With DFT (LDA), we obtain for CoPdSi2 (cobalt palladium silicide) (space group P4mm) (remark: without LO-TO splitting) a highest-frequency Γ mode without LO–TO splitting of 394 cm^-1.
Calculations on Re1 S3 Se3 W2 (space group Cm) with r2SCAN+D3(BJ) yield a crystal density of 8.504 g/cm^3, a mean nearest-neighbor separation of 2.430 Å, a cell parameter a of 12.86 Å, a cell parameter along the b axis of 3.236 Å, a length of lattice vector c of 9.824 Å and an angle between the a and c axes of the conventional cell of 122.1 deg.
With PET-OMat-S+D3(BJ) (machine-learned potential), we obtain for palmierite-type Ba3Nb2O8 ((0001) biaxial strain, ε = +0.5%) an atomic volume of 17.9 Å³ per atom. As measured, unstrained Ba3Nb2O8 (R-3m) has a volume of 17.29 Å³/atom (diffraction).
Calculations on lead monotelluride (space group Pm-3m) (under an applied pressure of 4.5 GPa) with DFT-r2SCAN yield an electronic DOS in a window of about ±0.2 eV centered on the Fermi energy of 0.571 states/eV per atom and a mean carrier speed at the Fermi energy of 6.628 10⁵ m/s.
With PET-MAD-S 1.6 (machine-learned potential), we obtain for Al4 As2 Ga1 P3 (space group Cm) an atomic volume of 21.4 Å³ per atom.
Calculations on MoVTe4 (molybdenum vanadium telluride) (space group P-3m1) ((0001) biaxial strain, ε = -1%) with SCAN+rVV10 yield a largest single-site spin moment (m_max) of 1.257 μB.
Calculations on intermetallic TaMo (space group Fd-3m) with DFT-PBEsol yield an atomic volume of 16.3 Å³ per atom.
Calculations on Ag3 Na3 Ni1 O6 Zn2 (space group P31m) with revTPSS (remark: doubtful: it includes the strain energy of another functional's geometry) yield an enthalpy of formation of -0.72 eV per atom.
Calculations on high-temperature La2WO6 ((001) biaxial strain, ε = -1.5%) with optB88-vdW yield a calculated lowest direct band-gap energy E_dir of 2.959 eV.
Calculations on As1 Cr2 Te6 (space group P-31m) (with the lattice vectors of Cr2SbTe6) with r2SCAN+rVV10 yield a magnetic moment per atom of 0.48 μB/atom.
With r2SCAN+D4, we obtain for C20H16Br4InS8Se8 (space group P-1) an atomic volume of 16.2 Å³ per atom.
With MACE-MPA-0 (machine-learned potential), we obtain for BeTe (space group F-43m) (+4.5% shear strain between [110] and [001]) a ΔE vs. the undeformed cell of 7.517 meV atom⁻¹ and a shear stress of 2.304 GPa.